Calculated properties

[DFT (r2SCAN)] monoclinic InZnSiN3 [#9], +1.2% isotropic strain within the (001) plane: hole conductivity effective mass (directional harmonic mean) = 0.819 m₀, elastic strain energy = 3.683 meV atom⁻¹, mean in-plane normal stress in the tension-positive convention = 4.231 GPa
[DFT (PBE)] orthorhombic TmMnAl3 [#62]: ΔHf = -0.32 eV atom⁻¹
[DFT (LDA)] 2H-ZnS, [11-20], [1-100] shear strain component = +3.6%: calculated bandgap energy = 1.74 eV [observed: unstrained ZnS (2H, P63mc): band gap 3.91 eV (2 K, gap at Gamma)]
[DFT (PBE)] Cd3Zn [Pm-3m] (remark: doubtful): mean carrier speed at the Fermi energy = 14.69 10⁵ m/s
[DFT (PBEsol)] tetragonal GeSnS4 [#82]: electron effective mass = 0.34 m₀
[SCAN] V4GaS8 [F-43m]: electronic density of states near the Fermi level (within about 0.4 eV) = 0.319 states/eV per atom, spin polarization ratio near the Fermi energy = -27.26 %, maximum atom-resolved spin moment = 1.292 μB [observed: V4GaS8 (rhombohedral lacunar spinel, R3m): ordered moment 0.22 μB (for V, 1.5 K, powder neutron diffraction)]
[DFT (PBEsol)] rhombohedral Nb2WMo2 [#166], biaxially strained by -3% in the (0001) plane, cell otherwise fixed (remark: doubtful): elastic strain energy = 56.79 meV atom⁻¹
[PET-OMAD-S (machine-learned potential)] monoclinic W3Mo5 [#5]: ΔHf = 0.00 eV atom⁻¹
[DFT (r2SCAN)] monoclinic Ge4SSeTe2 [#6], Pm ordered phase, 17% dissimilar pairs (remark: doubtful: it includes the strain energy of another functional's geometry): ΔE relative to the Pm ordered structure (33% unlike pairs) = 1.629 meV atom⁻¹
[PBE+SOC] orthorhombic AgCdInSb2 [#36], biaxially strained by +2% in the (001) plane, cell otherwise fixed: electronic density of states near the Fermi level (within about 0.2 eV) = 0.366 states/eV per atom
[LAK] orthorhombic Co4HfZrSi4 [#65]: electronic density of states near the Fermi level (within about 0.2 eV) = 0.409 states/eV per atom
[optB86b-vdW] trigonal AuCu5Sn6 [#164], uniaxial strain ε = -1.5% along [0001]: electronic density of states near the Fermi level (within about 0.4 eV) = 0.330 states/eV per atom
[DFT (PBE)] CoNi3Si8 [Pm-3m]: a = 5.407 Å, theoretical density = 4.828 g/cm3, avg. NN distance rNN = 2.329 Å, shortest Ni nearest-neighbour distance = 2.348 Å, distance from nickel to the furthest atom in its first coordination sphere = 2.348 Å
[PBE+D3(BJ)] trigonal WMoSe4 [#164], uniaxial strain ε = -0.5% along [11-20]: elastic strain energy = 0.309 meV atom⁻¹, applied uniaxial stress (σ > 0 for tension) = -0.938 GPa
[MS2] tetragonal RuNiGe2 [#123], +1.5% isotropic strain within the (001) plane: electronic density of states near the Fermi level (within about 0.2 eV) = 0.543 states/eV per atom
[revPBE] Hf3Mo3C2N4 [P3m1], +1.5% biaxial strain in the (11-20) plane, other dimensions held: electronic density of states near the Fermi level (within about 0.4 eV) = 0.412 states/eV per atom